Calculated properties

Q: What does MACE-MPA-0 (machine-learned potential) give for Mg4SnSiO8 in F-43m?
A: The transverse speed of sound in a polycrystal is 4.445 km/s and the elastic Debye temperature is 667.0 K.

Task: estimate the DFT (PBE) result for the monoclinic ZnMg5O6 (100) surface in C2/m, #12 (6.4 Å film).
Answer: electron affinity 2.15 eV

Q: What does PET-OMat-S (machine-learned potential) give for rhombohedral ordered PdSe0.75S1.25 in R3, #146?
A: The energy of formation is -0.23 eV/atom.

Task: estimate the vdW-DF-cx result for W substituting for Nb in Ti2TaNbRu4 in R-3m (1 in 4) (remark: doubtful: it includes the strain energy of another functional's geometry).
Answer: substitution energy 1.12 eV

Q: What does DFT-LDA give for the (11-20) surface of SrLaGe4 in P6/mmm (4.4 Å film)?
A: The surface energy is 0.81 J/m2.

Task: estimate the PET-OMat-S+D3(BJ) (machine-learned potential) result for trigonal Zn3CdS2Se2 in P3m1, #156.
Answer: bulk modulus 64 GPa

Q: What does DFT (PBEsol) give for the ThCr2Si2-type Rh2BaAs2 (101) surface (7.7 Å film)?
A: The surface energy is 0.88 J/m2.

Q: What does r2SCAN meta-GGA give for the (010) surface of SnGeO4 in Pmn21 (9.3 Å film) (remark: doubtful: it includes the strain energy of another functional's geometry)?
A: The surface energy is 1.38 J/m2.

Q: What does MACE-MPA-0 (machine-learned potential) give for rhombohedral SnTiCdZnO6 in R3, #146?
A: The elastic constant C44 is 24.13 GPa, the highest zone-centre vibration of the computed cell is 673.9 cm⁻¹ and the energy of mixing from Cd2TiSnO6 and Zn2TiSnO6 in the R3 structure is 1.423 meV/atom.

Task: estimate the AM05 result for rhombohedral YAlO3 (yttrium monoaluminate) in R-3c, #167.
Answer: energy of formation -3.46 eV/atom
As measured, YAlO3 (perovskite, Pnma) has a formation enthalpy of -1813.4 kJ/mol (298 K).

Task: estimate the DFT (PBE) result for the monoclinic NbTiGe2Si2 (100) surface in C2, #5 (6.4 Å film) (remark: doubtful: it includes the strain energy of another functional's geometry).
Answer: surface energy 1.70 J/m2

Q: What does r2SCAN meta-GGA give for wurtzite indium mononitride in P6_3mc, #186 (remark: doubtful: the k-points may have missed a band edge, or a crossing of bands)?
A: The calculated widest gap near the Fermi level is 0.220 eV.
Experiment gives InN (P63mc) a band gap of 0.7 eV (wurtzite, 298 K, approximate).

Task: estimate the DFT (PBEsol) result for a (001) slab of tetragonal PdSi (palladium monosilicide) in P4/nmm, #129 (10.1 Å film) (remark: doubtful).
Answer: density of states within about 0.2 eV of the Fermi level 0.231 states/eV per atom

Task: estimate the DFT (PBE) result for a sheet of Bi3SbTe6.
Answer: electron affinity 4.45 eV

Q: What does DFT (PBE) give for the trigonal InCuNi (11-20) surface in P3m1, #156 (8.7 Å film)?
A: The mean distance to the nearest neighbour is 2.564 Å, the distance between the film's outermost nuclei is 7.432 Å and the shortest distance between two atoms is 2.483 Å.

Task: estimate the DFT (PBE) result for monoclinic ordered Cs0.5K1.5Se3 in Cm, #8.
Answer: mean distance from Cs to its 8 nearest neighbours 3.675 Å and mean distance from K to its 8 nearest neighbours 3.537 Å

Task: estimate the DFT (PBEsol) result for L12 Fe3Ge.
Answer: volume 11.6 Å³/atom
Experiment gives Fe3Ge (P63/mmc) a volume of 12.21 Å³/atom (diffraction).

Task: estimate the vdW-DF-cx result for rhombohedral TiNb2HfSi4 in R3m, #160.
Answer: density of states within about 0.4 eV of the Fermi level 0.556 states/eV per atom

Task: estimate the DFT (PBEsol) result for monoclinic Sn4CuAu3 in P2/m, #10.
Answer: lattice constant a 5.412 Å, lattice constant b 4.311 Å, lattice constant c 7.375 Å and β of the conventional cell 90.47 °

Q: What does PET-MAD-S 1.6 (machine-learned potential) give for Sb_Si in orthorhombic HfSiC2 in Cmc2_1, #36 (under +1.5% of biaxial strain in the (10-10) plane (on the ordered crystal's own axes), 1 in 8)?
A: The substitution energy is 1.86 eV.

Q: What does DFT (PBE) give for the tetragonal ordered Al0.5Ga0.5As (100) surface in P-4m2, #115 (6.1 Å film)?
A: The surface energy is 0.68 J/m2.

Q: What does SevenNet-0 (machine-learned potential) give for trigonal Al2W3Ti3C4 in P-3m1, #164?
A: The elastic constant C44 is 29.31 GPa and the Poisson's ratio (Hill average) is 0.388.

Q: What does DFT (PBE) give for rhombohedral LiOsO3 (lithium osmate) in R-3c, #167?
A: The density of states within about 0.4 eV of the Fermi level is 0.573 states/eV per atom.

Q: What does PBE+D3(BJ) give for an isolated sheet of monoclinic Mo2NbS3Se3 in Cm, #8 (2 layers) (remark: doubtful)?
A: The work function is 5.47 eV.

Task: estimate the HSE06@PBE result for trigonal SiGe11 in P3m1, #156.
Answer: calculated gap between filled and empty levels 0.000 eV

Task: estimate the vdW-DF-cx result for Sb_Sn in trigonal Sn2TiS6 in P-3m1, #164 (1 in 8) (remark: doubtful: it includes the strain energy of another functional's geometry).
Answer: substitution energy 1.00 eV

Task: estimate the DFT-LDA result for neutral Sn_i in trigonal ordered Sn0.375Si0.125Ge0.5 in P3m1, #156 (32-atom cell).
Answer: density of states within about 0.4 eV of the Fermi level 0.198 states/eV per atom

Task: estimate the r2SCAN meta-GGA result for cubic LiAu3 in Pm-3m, #221 (remark: doubtful).
Answer: density of states within about 0.4 eV of the Fermi level 0.243 states/eV per atom

Q: What does HSE03 give for neutral V_Te (site 1 of 2) in trigonal Zn6Te5Se in P31m, #157 (36-atom cell)?
A: The calculated widest gap near the Fermi level is 1.636 eV and the calculated gap between filled and empty levels is 1.636 eV.

Q: What does DFT (PBE) give for Y_Sc in orthorhombic ScSbO4 in Cmmm, #65 (1 in 4)?
A: The substitution energy is 0.13 eV.

Task: estimate the r2SCAN+rVV10 result for the (110) surface of NaFeF3 in Cmcm (6.0 Å film) (remark: doubtful: differences from other cells or methods may come from unequal k-meshes, smearings or other settings).
Answer: largest spin moment on one atom 3.369 μB

Task: estimate the HSE06+D3(BJ) result for orthorhombic CdZn3Se2STe in Pmm2, #25 (remark: doubtful: it includes the strain energy of another functional's geometry).
Answer: energy of mixing from Cd4Se2STe and Zn4Se2STe in the Pmm2 structure -0.796 meV/atom